First-principles data

inverse spinel magnesium gallium oxide [No. 74], substitutional indium impurity at the gallium site (4-fold site), 1 in 16 by r2SCAN -> calculated maximum gap around the Fermi energy 3.300 eV, calculated energy gap between occupied and unoccupied states 3.300 eV
indium gallium zinc oxide [No. 160], neutral antisite zinc on the gallium sublattice, 28-atom cell by LDA -> calculated maximum gap around the Fermi energy 0.985 eV, calculated energy gap between occupied and unoccupied states 0.000 eV [lab value: undoped InGaZnO4 (R-3m): band gap = 3.27 eV (powder, optical gap)]
HfS3, As substituting for S (4-fold site) in a sheet, 8.33% As by HSE06 -> calculated maximum gap around the Fermi energy 0.520 eV, calculated energy gap between occupied and unoccupied states 0.000 eV
Ga2AlAs3 [No. 119] by PBE+D3 -> calculated maximum gap around the Fermi energy 0.581 eV, calculated energy gap between occupied and unoccupied states 0.581 eV
ordered Si0.5Ge0.5 [No. 44], under -1% of biaxial strain in the (001) plane ({100} on the underlying tetragonal axes) by mBJ -> calculated maximum gap around the Fermi energy 0.638 eV, calculated energy gap between occupied and unoccupied states 0.638 eV [lab value: Si0.5Ge0.5 (alloy, amorphous): optical gap = 1.45 eV (film, hydrogenated a-Si,Ge:H, about 50 at.% Ge, glow discharge, Tauc plot)]
2H-tungsten(IV) sulfide [No. 194] by PBE0 -> calculated maximum gap around the Fermi energy 2.216 eV, calculated energy gap between occupied and unoccupied states 2.216 eV [lab value: band gap = 1.32 eV (indirect, bulk)]
ordered PbS0.6Se0.4 [No. 12], neutral native sulfur interstitial, 30-atom cell by r2SCAN -> calculated maximum gap around the Fermi energy 0.787 eV, calculated energy gap between occupied and unoccupied states 0.787 eV
WMoSe3Te [No. 156] by r2SCAN+D3(BJ) -> calculated maximum gap around the Fermi energy 0.448 eV, calculated energy gap between occupied and unoccupied states 0.448 eV
Mg2BeZn2S5 [R3m], As substituting for S (next to 1 Be and 3 Zn), 1 in 20 by PBEsol (remark: doubtful: the moment doesn't fit the electron count, so bands are partly filled on this k-mesh) -> calculated maximum gap around the Fermi energy 1.843 eV, calculated energy gap between occupied and unoccupied states 0.000 eV
HfZr2TiO8 [P-42m], neutral O interstitial, 24-atom cell by mBJ -> calculated maximum gap around the Fermi energy 3.972 eV, calculated energy gap between occupied and unoccupied states 3.972 eV
ordered Hf0.5Ti0.5O2 [No. 11], substitutional nitrogen impurity at the oxygen site (next to 1 Ti), 1 in 32 by HSE06 (remark: doubtful) -> calculated maximum gap around the Fermi energy 2.417 eV [lab value: Hf0.5Ti0.5O2 (orthorhombic, Pbcn): optical gap = 3.42 eV (nanostructure, nanocrystalline sputtered film, allowed indirect transition, optical transmission)]
ordered GaP0.75As0.25 [No. 38], substitutional germanium impurity at the gallium site (next to 2 As and 2 P), 1 in 16 by PBEsol -> calculated maximum gap around the Fermi energy 0.919 eV, calculated energy gap between occupied and unoccupied states 0.000 eV [lab value: GaP0.75As0.25 (alloy, F-43m): band gap = 2.12 eV (300 K, indirect, single-crystal epitaxial film, optical measurement)]
InAl5N6 [Cm], neutral Al vacancy (site 3 of 5), 24-atom cell by PBEsol (remark: doubtful: the moment doesn't fit the electron count, so bands are partly filled on this k-mesh) -> calculated maximum gap around the Fermi energy 1.716 eV, calculated energy gap between occupied and unoccupied states 0.000 eV
β-plumbous fluoride, substitutional sodium impurity at the lead site, 1 in 8 by HSE06 -> calculated maximum gap around the Fermi energy 5.686 eV, calculated energy gap between occupied and unoccupied states 0.000 eV [lab value: undoped PbF2 (CaF2 type, Fm-3m): band gap = 5.0 eV (approximate)]
WMoSe4 [P-6m2], under -1.6% of biaxial strain in the (0001) plane by PBE+D3(BJ) -> calculated maximum gap around the Fermi energy 0.818 eV, calculated energy gap between occupied and unoccupied states 0.818 eV [lab value: Mo0.5W0.5Se2 (monolayer, P63/mmc): optical gap = 1.63 eV (monolayer, 12 K, photoluminescence)]
GeSi5 [No. 119], substitutional phosphorus impurity at the silicon site (site 1 of 3), 1 in 25 by LDA (remark: doubtful: the k-points may have missed a band edge, or a crossing of bands) -> calculated maximum gap around the Fermi energy 0.492 eV
aluminium nitride, substitutional indium impurity at the aluminum site, 1 in 18 by HSE06@PBE -> calculated maximum gap around the Fermi energy 5.044 eV, calculated energy gap between occupied and unoccupied states 5.044 eV [lab value: undoped AlN (2H, P63mc): band gap = 6.2 eV (300 K)]
Pb3CdS4 [R-3m], In substituting for Cd, 1 in 4 by LDA -> calculated maximum gap around the Fermi energy 0.350 eV, calculated energy gap between occupied and unoccupied states 0.000 eV
ordered Ge0.375Si0.625 [No. 160] by PBE -> calculated maximum gap around the Fermi energy 0.465 eV, calculated energy gap between occupied and unoccupied states 0.465 eV
ordered Hf0.5Zr0.5O2 [No. 7], neutral oxygen vacancy (site 1 of 4), 24-atom cell by HSE06 -> calculated maximum gap around the Fermi energy 3.336 eV, calculated energy gap between occupied and unoccupied states 1.839 eV
Cd3Hg2S5 [R3m], neutral S-on-Hg antisite (site 2 of 2), 30-atom cell by HSE06 -> calculated maximum gap around the Fermi energy 1.351 eV, calculated energy gap between occupied and unoccupied states 1.351 eV
gallium monophosphide [No. 119], under +1.2% of biaxial strain in the (001) plane by rSCAN -> calculated maximum gap around the Fermi energy 1.832 eV, calculated energy gap between occupied and unoccupied states 1.832 eV [lab value: unstrained GaP (F-43m): band gap = 2.27 eV]
Ga4Te2SeS [No. 156], neutral sulfur vacancy, 32-atom cell by HSE06@PBE -> calculated maximum gap around the Fermi energy 0.520 eV, calculated energy gap between occupied and unoccupied states 0.520 eV
ordered Ge1.5Si1.5N4 [No. 146] by HSE06 -> calculated maximum gap around the Fermi energy 4.409 eV, calculated energy gap between occupied and unoccupied states 4.409 eV
MgCd2Zn3O6 [No. 8], substitutional tin impurity at the cadmium site (site 2 of 2), 1 in 6 by HSE06 (remark: doubtful) -> calculated maximum gap around the Fermi energy 1.311 eV
Hf2ZrS2Se4 [No. 156], substitutional arsenic impurity at the selenium site (site 3 of 4), 1 in 16 by HSE06 (remark: doubtful: a missing or small moment may come from starting with too little spin, or none) -> calculated maximum gap around the Fermi energy 0.317 eV, calculated energy gap between occupied and unoccupied states 0.000 eV, total spin moment ms of the cell 0.000 μ_B, maximum local spin moment 0.000 μ_B
paraelectric caesium dihydrogen phosphate by HSE06 -> calculated maximum gap around the Fermi energy 7.105 eV, calculated energy gap between occupied and unoccupied states 7.105 eV
SnGe4Si7 [No. 1] by mBJ (remark: doubtful) -> calculated maximum gap around the Fermi energy 0.788 eV, calculated energy gap between occupied and unoccupied states 0.788 eV
Sb4SSe2Te3, substitutional bismuth impurity at the selenium site (6-fold site) in a sheet, 1 in 4 by r2SCAN+rVV10 (remark: doubtful) -> calculated maximum gap around the Fermi energy 0.487 eV
Al3PAs2 [No. 9], neutral arsenic vacancy (site 1 of 2), 36-atom cell by HSEsol -> calculated maximum gap around the Fermi energy 1.298 eV, calculated energy gap between occupied and unoccupied states 0.000 eV
TiSiC2 [No. 156], substitutional antimony impurity at the silicon site (site 1 of 2), 1 in 8 by HSE06 -> calculated maximum gap around the Fermi energy 1.617 eV, calculated energy gap between occupied and unoccupied states 0.000 eV
CdZnSnO4 [No. 51], neutral oxygen vacancy (3-fold site), 28-atom cell by HSE06@PBE -> calculated maximum gap around the Fermi energy 1.311 eV, calculated energy gap between occupied and unoccupied states 1.311 eV